| Compound | Symmetry | Case | Method | Remark | Intrinsic resistivity at 300 K [micro-ohm cm] | measured |
|---|---|---|---|---|---|---|
| ZrMoN2 | P-6m2 | - | GGA-PBEsol | - | 79.7 | - |
| trigonal silver(I) oxide | P-3m1, No. 164 | in the unit cell of Ti2O | GGA-PBEsol | - | 16.4 | - |
| orthorhombic TaTiMo2 | Cmm2, No. 35 | - | GGA-PBEsol | - | 22.5 | - |
| beta-lithium aluminide | - | - | r2SCAN meta-GGA | - | 39.3 | resistivity = 10 μΩ cm (NaTl type, approximate value) |
| cubic HfOs | Pm-3m, No. 221 | - | r2SCAN meta-GGA | - | 4.2 | - |
| cubic zirconium | Fm-3m, No. 225 | - | r2SCAN meta-GGA | - | 34.8 | Zr (hcp, P63/mmc): resistivity = 40 μΩ cm (293 K) |
| cubic LuIn3 | Pm-3m, No. 221 | - | GGA-PBEsol | - | 11.9 | resistivity = 13.6 μΩ cm (AuCu3 type, single crystal, 300 K, four-probe dc) |
| orthorhombic ordered NiGe0.5Si0.5 | Pmm2, No. 25 | - | GGA-PBEsol | - | 10.1 | - |
| tetragonal iridium oxide | P42/mnm, No. 136 | +2.4% (001) biaxial strain | r2SCAN meta-GGA | - | 10.3 | unstrained IrO2 (rutile, P42/mnm): resistivity = 49 μΩ cm (300 K) |
| Ir2RhAg | P3m1 | - | GGA-PBEsol | - | 8.5 | - |
| hcp Zn | P63/mmc | - | r2SCAN meta-GGA | doubtful | 9.6 | resistivity = 5.9 μΩ cm (298 K) |
| L12 yttrium trialuminide | - | - | r2SCAN meta-GGA | - | 8.2 | - |
| beta1-NiZn | - | - | GGA-PBEsol | - | 3.7 | - |
| hcp Li | P63/mmc | - | r2SCAN meta-GGA | - | 9.1 | Li (bcc, Im-3m): resistivity = 8.55 μΩ cm (273 K) |
| cubic lanthanum dihydride | - | -1.5% biaxial strain in (001), no Poisson relaxation | r2SCAN meta-GGA | - | 20.1 | unstrained LaH2 (Fm-3m): resistivity = 30 μΩ cm (295 K) |
| tetragonal dihafnium silicide | I4/mcm, No. 140 | - | GGA-PBEsol | - | 22.7 | - |